We ran hybrid DFT (HSE06) on CrGe₂ (space group P6₂22, #180) (in the unit cell of CrSi₂) and found that its computed lowest direct band-gap energy E_dir is 1.467 eV.
When AlGa₆AsSb₆ (space group Imm2, #44) (+1% strain applied along the [100] axis) is calculated with hybrid DFT (HSE06), the computed lowest direct band-gap energy E_dir is 0.911 eV, the total energy per atom referenced to zero strain is 0.813 meV atom⁻¹ and the uniaxial normal stress (compression negative) is 0.923 GPa.
We ran DFT (LDA) on CsClF6 (space group R-3) (+0.8% biaxial strain in the (0001) plane) and found that its computed lowest direct band-gap energy E_dir is 3.455 eV.
We ran hybrid DFT (HSE06) on HgAg₂GeSe₂Te₂ (space group Fmm2, #42) and found that its computed lowest direct band-gap energy E_dir is 0.263 eV.
We ran DFT (PBEsol) on Mn₂Pb₂S₃Te (space group Pm, #6) and found that its computed lowest direct band-gap energy E_dir is 0.792 eV.
We ran LDA+U on Zn₂Mg₃Se₂Te₃ (space group R3m, #160) and found that its computed lowest direct band-gap energy E_dir is 0.926 eV.
We ran hybrid DFT (HSE06) on BiCaBaSbO₆ (space group R3, #146) and found that its computed lowest direct band-gap energy E_dir is 3.940 eV.
When CuKTe (space group P6̄m2, #187) is calculated with hybrid DFT (HSE06), the computed lowest direct band-gap energy E_dir is 1.700 eV.
When Ga₃InNP₂As (space group Pmm2, #25) is calculated with DFT (r2SCAN), the computed lowest direct band-gap energy E_dir is 0.265 eV.
We ran hybrid DFT (HSE06) on copper selenophosphate (space group P4̄3m, #215) ((001) in-plane biaxial strain of -0.5%) (remark: doubtful) and found that its computed lowest direct band-gap energy E_dir is 0.690 eV. Experimentally, Cu3PSe4 (Pmn21) has an optical gap of 1.4 eV (at room temperature, by diffuse reflectance, on a powder).
We ran B3PW91 on CdMg₂S₂Se (space group Cmc2₁, #36) and found that its computed lowest direct band-gap energy E_dir is 3.712 eV.
When LiInSe2 (space group I41/amd) is calculated with DFT (r2SCAN), the computed lowest direct band-gap energy E_dir is 1.369 eV. Experimentally, LiInSe2 (Pna21) has a band gap of 2.86 eV.
We ran DFT (PBEsol) on GaSc₅N₆ (space group Pmmm, #47) (in the unit cell of Sc₅InN₆) and found that its computed lowest direct band-gap energy E_dir is 0.273 eV.
When CdNaCsTe₂ (space group I4̄m2, #119) is calculated with DFT (PBEsol), the computed lowest direct band-gap energy E_dir is 1.109 eV.
We ran PBEsol0 on AlBN2 (space group P3m1) and found that its computed lowest direct band-gap energy E_dir is 7.289 eV.
We ran HISS on TiRb₂Cl₂Br₄ (space group C2/m, #12) and found that its computed lowest direct band-gap energy E_dir is 3.296 eV.